Simulation summary

Formula & Symmetry & observed & Method & Result \\
\hline
triclinic BaGa$_2$SiSe$_6$(0 1 0) slab & P1, no. 1 & - & r2SCAN+rVV10 & surface energy σ 0.5 J/m2 \\
tetragonal Zn$_2$SnSiAs$_4$(1 0 1) slab & I$\bar{4}$, no. 82 & - & r2SCAN+rVV10 & surface energy σ 0.9 J/m2 \\
ZrCoBi & F-43m & - & r2SCAN & shear modulus of elasticity 70 GPa; elastic modulus (E) 178 GPa \\
cubic Li$_4$Zr$_3$S$_8$ (lithium zirconium sulfide) & P4$_1$32, no. 213 & - & r2SCAN & mass density 3.19 g cm⁻³; ΔE vs. competing phases 5 meV per atom; cohesion energy 4.87 eV/atom \\
hexagonal LuInO$_3$ (lutetium indium oxide) & P6$_3$cm, no. 185 & - & r2SCAN & V/N 14 Å^3/atom \\
Y3InO6 & R-3 & Y1.5In0.5O3 (alloy, Ia-3): band gap = 4.7 eV (film, UV-vis transmission) & HSE06 & calculated minimum direct energy gap 5.42 eV \\
tetragonal LaAgSb$_2$ (lanthanum silver antimonide) & P4/nmm, no. 129 & - & r2SCAN+rVV10 & V/N 26 Å^3/atom \\
rhombohedral La$_4$Ti$_3$O$_{12}$ (lanthanum titanium oxide) & R$\bar{3}$, no. 148 & - & r2SCAN+rVV10 & net spin moment 0.0 μB/atom \\
orthorhombic Ca-Au-Cd compound CaAuCd & Pnma, no. 62 & - & r2SCAN & shear modulus of elasticity 23 GPa; elastic modulus (E) 60 GPa \\
orthorhombic Mg$_2$CdZn$_2$Se$_5$ (magnesium cadmium zinc selenide) & Imm2, no. 44 & - & HSE06 & calculated minimum direct energy gap 2.46 eV; bandgap calculated with spin–orbit coupling (SOC) 2.39 eV \\
Hf4C3N & R-3m & - & PBEsol & shear modulus of elasticity 200 GPa; elastic modulus (E) 475 GPa \\
orthorhombic Sc$_2$SeS$_2$ & Immm, no. 71 & - & r2SCAN+rVV10 & incompressibility 62 GPa \\